Simulation summary

Within PBEsol, SnZnPSb in Pmm2, no. 25 is found to have a density of states within about 0.2 eV of the Fermi level of 0.078 states/eV per atom.
WCrCN in I-4m2 (at 2 GPa) was studied in PBEsol, where its density of states within about 0.2 eV of the Fermi level equals 0.643 states/eV per atom, its spin polarisation near the Fermi level equals 20.92 % and its largest spin moment on one atom equals 1.741 μB.
Within WC, NiAs-type chromium antimonide (uniaxially strained by -1% along [11-20]) is found to have a density of states within about 0.2 eV of the Fermi level of 0.574 states/eV per atom, a mean Fermi velocity of 4.594 10⁵ m/s, a spin polarisation near the Fermi level of 31.34 % and a largest spin moment on one atom of 2.821 μB. In the lab, unstrained CrSb (B8_1 (NiAs type), P63/mmc) shows an ordered moment of 2.7 μB (for Cr, given as 2S, below Neel point, neutron diffraction).
TaVS5 in I4mm was studied in PBE+U, where its density of states within about 0.2 eV of the Fermi level equals 0.554 states/eV per atom.
CdSn3O4 in Pmm2 (at 4.5 GPa) was studied in PBE+D3(BJ) (remark: doubtful), where its density of states within about 0.2 eV of the Fermi level equals 0.115 states/eV per atom.
Y4AgHg2In in R-3m (+2.25% shear strain between [0001] and [11-20]) was studied in r2SCAN, where its density of states within about 0.2 eV of the Fermi level equals 0.743 states/eV per atom, its energy relative to the unstrained cell equals 1.167 meV/atom and its shear stress equals 0.615 GPa.
Within PBEsol, Hg2CoHf3Y3 in Amm2, no. 38 (uniaxially strained by -2.4% along [010], zero transverse strain) is found to have a density of states within about 0.2 eV of the Fermi level of 1.278 states/eV per atom, an energy relative to the unstrained cell of 4.465 meV/atom and a uniaxial stress, positive in tension of -2.622 GPa.
Zr2NbN3 in P-3m1 was studied in LDA, where its density of states within about 0.2 eV of the Fermi level equals 0.378 states/eV per atom.
Within PBE+D4, AuSe in P63mc is found to have a density of states within about 0.2 eV of the Fermi level of 0.713 states/eV per atom and an energy relative to the C2/m (form 1) structure of 227.9 meV/atom.
Within PBE, Tl2V3Sc3C2 in P-4m2, no. 115 ((110)-plane biaxial strain: -1%) is found to have a density of states within about 0.2 eV of the Fermi level of 0.557 states/eV per atom, a spin polarisation near the Fermi level of -13.08 %, a largest spin moment on one atom of 1.048 μB, an energy relative to the unstrained cell of 2.716 meV/atom and a mean in-plane stress, positive in tension of -2.567 GPa.
SrSi2 (strontium disilicide) in P-3m1, no. 164 (in the CaSi2 lattice) was studied in PBE, where its density of states within about 0.2 eV of the Fermi level equals 0.230 states/eV per atom, its mean Fermi velocity equals 6.231 10⁵ m/s, its Drude plasma energy (mean over directions) equals 3.584 eV, its Drude plasma energy (in the basal plane) equals 3.833 eV, its Drude plasma energy (along c) equals 3.025 eV and its resistivity times mean free path, ρλ (mean over directions) equals 27.93 10⁻¹⁶ Ω m².
Rh6WTa in P4/mmm, no. 123 was studied in PBEsol, where its density of states within about 0.2 eV of the Fermi level equals 0.561 states/eV per atom.
AgSi3 in P-6m2, no. 187 was studied in PBEsol (remark: doubtful), where its density of states within about 0.2 eV of the Fermi level equals 0.375 states/eV per atom and its mean Fermi velocity equals 9.731 10⁵ m/s.
ordered Hf0.5Zr0.5N in P4/mmm, no. 123 ((001)-plane biaxial strain: +2.4%, cell clamped out of plane) was studied in LDA, where its density of states within about 0.2 eV of the Fermi level equals 0.325 states/eV per atom and its mean Fermi velocity equals 9.748 10⁵ m/s.
Within LDA, D019 SnFe3 ((0001)-plane biaxial strain: +1%) is found to have a density of states within about 0.2 eV of the Fermi level of 0.748 states/eV per atom, a spin polarisation near the Fermi level of -4.69 % and a largest spin moment on one atom of 2.228 μB. In experiments on unstrained SnFe3 (P63/mmc), the ordered moment is 2.2 μB (for Fe, saturation magnetisation).
Within PBEsol, Ni2PtFe2 in Cm, no. 8 is found to have a density of states within about 0.2 eV of the Fermi level of 0.904 states/eV per atom, a spin polarisation near the Fermi level of -55.52 % and a largest spin moment on one atom of 2.652 μB.
Within SCAN, ordered InP0.5Sb0.5 in P3m1, no. 156 is found to have a density of states within about 0.2 eV of the Fermi level of 0.032 states/eV per atom.
PbCr2SnO6 in P4mm was studied in r2SCAN, where its density of states within about 0.2 eV of the Fermi level equals 0.338 states/eV per atom, its spin polarisation near the Fermi level equals 99.95 % and its largest spin moment on one atom equals 2.270 μB.
SnPdNiAu in P3m1, no. 156 was studied in r2SCAN, where its density of states within about 0.2 eV of the Fermi level equals 0.465 states/eV per atom and its mean Fermi velocity equals 5.191 10⁵ m/s.
FeRuLa2Si2 in P-4m2, no. 115 was studied in WC, where its density of states within about 0.2 eV of the Fermi level equals 0.812 states/eV per atom.
Within r²SCAN+rVV10, Mo2W2Ta in Fmm2, no. 42 (+2.25% shear deformation between [001] and [100]) is found to have a density of states within about 0.2 eV of the Fermi level of 0.426 states/eV per atom.
Within LAK, NiAs-type nickel(II) telluride ((0001)-plane biaxial strain: -1.5%) is found to have a density of states within about 0.2 eV of the Fermi level of 0.645 states/eV per atom, a mean Fermi velocity of 4.671 10⁵ m/s, an energy relative to the unstrained cell of 5.337 meV/atom and a mean in-plane stress, positive in tension of -2.849 GPa.
Within PBE, Sn (tin) in P63/mmc, no. 194 (remark: doubtful) is found to have a density of states within about 0.2 eV of the Fermi level of 0.052 states/eV per atom.
Within PBEsol, CoFe in Pm-3m (-2% uniaxial strain along [111]) is found to have a density of states within about 0.2 eV of the Fermi level of 0.760 states/eV per atom, a spin polarisation near the Fermi level of -65.74 %, a largest spin moment on one atom of 2.664 μB, an energy relative to the unstrained cell of 5.341 meV/atom and a uniaxial stress, positive in tension of -7.808 GPa. Measurements on unstrained CoFe (Pm-3m) find an ordered moment of 2.9 μB (for Fe, ordered alloy, neutron diffraction and magnetometer).